Calculated properties

compound & symmetry & system & measured & theory & remark & result \\
\hline
ZnSiN2 & P3m1 & +0.75% biaxial strain in the (0001) plane & - & vdW-DF-cx & - & strain energy 1.361 meV atom⁻¹; avg. in-plane stress (+ = tension) 2.622 GPa \\
W2CO & Cc & at 4 GPa & - & GGA-PBE & - & electronic density of states near the Fermi level (within about 0.4 eV) 0.410 states/eV per atom \\
NiCu5Al2 & R-3m & -2% biaxial strain in the (11-20) plane & - & WC & - & computed band gap E$_g$ 0.00 eV \\
hexagonal Na$_3$Sb & P6$_3$/mmc & P = 6 GPa & Na3Sb (P63/mmc) at ambient pressure: volume = 29.48 Å³/atom (diffraction) & PBE+D3(BJ) & - & V/N 23.3 Å^3/atom \\
cubic perovskite BaZrO$_3$ & - & - & formation enthalpy = -1780 kJ/mol (298 K, Barin's thermochemical tables) & GGA-PBE & - & enthalpy of formation -3.32 eV atom⁻¹ \\
HgZnBr4 & - & sheet & - & HSEsol & - & computed band gap E$_g$ 3.07 eV \\
Pb2Hg2S3Se & P3m1 & at 4.5 GPa & - & HSE06@PBE & doubtful: the step to a band edge, which was taken from another method's bands, may not hold here & computed band gap E$_g$ 1.18 eV \\
Sc2InGaO6 & P-3m1 & - & - & GGA-PBE & - & enthalpy of formation -2.44 eV atom⁻¹ \\
BiSb & P2/c & - & - & PBE0 & - & computed band gap E$_g$ 0.00 eV \\
Pt2 Sn1 Te6 & P$\bar{3}$m1 & ε_[0001] = -2.4%, uniaxial & - & revPBE & - & electronic density of states near the Fermi level (within about 0.2 eV) 0.441 states/eV per atom \\
rammelsbergite (NiAs2) & Pnnm & +3.6% uniaxial strain along [010] & - & PET-OMat-S (machine-learned potential) & - & strain energy 13.29 meV atom⁻¹; uniaxial tensile stress (negative in compression) 7.091 GPa \\
In1 Pd2 Sn1 & P4/mmm & - & - & GGA-PBEsol & - & calculated density 10.56 g/cm3; average distance from each atom to its closest neighbor 2.835 Å; a 4.665 Å; unit-cell parameter c 3.224 Å; ⟨d⟩ from the Pd site to its 12 NNs 2.977 Å \\
Ag2 Al1 Cu1 & P4/mmm & P = 8 GPa & - & GGA-PBE & - & electronic density of states near the Fermi level (within about 0.2 eV) 0.278 states/eV per atom; mean Fermi speed 11.10 10⁵ m/s \\
cubic KBH$_4$ & F$\bar{4}$3m & ε_[110] = -2%, uniaxial & - & GGA-PBE & doubtful & CBM effective mass 0.69 m₀ \\
ordered In$_{0.5}$Ga$_{0.5}$Te & P$\bar{6}$m2 & - & - & optB88-vdW & - & enthalpy of formation -0.34 eV atom⁻¹ \\
Hf2 O7 Pb3 & I4/mmm & P = 1.5 GPa & - & HSE & - & computed band gap E$_g$ 3.05 eV \\